Within PET-OMAD-S (machine-learned potential), In3AlP2As2 (Amm2) (remark: without LO-TO splitting) is found to have a highest optical phonon frequency at Γ of 363 1/cm.
CsNaMoCl6 (P312) (biaxially strained by -2.4% in the (0001) plane) was studied in DFT-r2SCAN (remark: without LO-TO splitting), where its highest optical phonon frequency at Γ equals 327 1/cm.
Hf4AuC2P (P-6m2) was studied in DFT-r2SCAN, where its average volume per atom equals 15.8 A^3/atom.
Ba2AuBi (Fm-3m) was studied in DFT-PBEsol, where its minimum optical phonon frequency ω_min at the Γ point (imaginary modes negative) equals 33.28 1/cm.
Within PET-OMat-S+D3(BJ) (machine-learned potential), Ga2Al5P7 (R3m) is found to have a formation energy of -0.53 eV/atom.
Nb2Pt (P4/nmm) was studied in rev-vdW-DF2, where its minimum optical phonon frequency ω_min at the Γ point (imaginary modes negative) equals 72.68 1/cm.
Within SCAN, BeMg3S2Te2 (R3m) is found to have a me* of 0.27 mₑ.
Within AM05, B-tantalum(V) oxide (C2/c) (biaxially strained by -1.5% in the (001) plane) is found to have a theoretical minimum vertical band gap of 3.435 eV. Experimentally, unstrained Ta2O5 (Amm2) has a band gap of 4.0 eV (powder, diffuse reflectance).
MnCo5Pt2 (I4/mmm) was studied in DFT-PBEsol (remark: doubtful), where its enthalpy of mixing ΔH_mix from the Pm-3m end members Co3Pt and Mn3Pt equals 3.848 meV/atom.
Within optB86b-vdW, Cu8SnSi (P4/m) is found to have an average volume per atom of 12.8 A^3/atom.
RuRh2Pt (I-4m2) (+0.5% uniaxial strain along [001]) was studied in DFT-HSE06, where its minimum optical phonon frequency ω_min at the Γ point (imaginary modes negative) equals 147.8 1/cm.
Li2InAlSe3S (Cm) was studied in DFT-HSE06, where its density equals 3.745 g cm⁻³, its average distance from each atom to its closest neighbor equals 2.386 Å, its lattice parameter a equals 7.896 Å, its cell parameter along the b axis equals 7.994 Å, its c equals 7.137 Å and its angle β between the conventional lattice vectors a and c equals 123.3 °.